First-principles data

Q: What does DFT (LDA) give for rhombohedral Al₂Cu₃Pt₃ [R3̄m, No. 166] (keeping the Ag₃Cu₃Al₂ lattice)?
A: The calculated band gap is 0.00 eV.

Q: What does PBE0 give for hexagonal Na₆NBi [P6̄m2, No. 187]?
A: The calculated band gap is 0.49 eV.

Q: What does DFT (LDA) give for EuO [Fm-3m] (-1% uniaxial strain along [111])?
A: The calculated band gap is 0.00 eV.
In the lab, unstrained EuO (Fm-3m) shows a band gap of 1.15 eV.

Task: estimate the GW (G0W0 from PBE) result for monoclinic MoWS₄ [Pm, No. 6] (+1% biaxial strain in (001), no Poisson relaxation).
Answer: calculated band gap 1.24 eV
Experiment gives unstrained MoWS4 (alloy, P63/mmc) a band gap of 1.4 eV (photoluminescence at ambient conditions).

Task: estimate the GW (G0W0 from PBE) result for KLaO2 [R-3m].
Answer: calculated band gap 5.27 eV

Task: estimate the HSE06@PBE result for hexagonal Ga₂Se₃ [P6₁22, No. 178].
Answer: calculated band gap 2.08 eV
In the lab, Ga2Se3 (phase not stated) shows a band gap of 1.98 eV.

Q: What does DFT-r2SCAN give for tetragonal CuMg₄O₅ [I4/m, No. 87]?
A: The calculated band gap is 0.00 eV.

Task: estimate the HSE03 result for monoclinic PdPtSe₄ [P2₁/c, No. 14].
Answer: calculated band gap 0.64 eV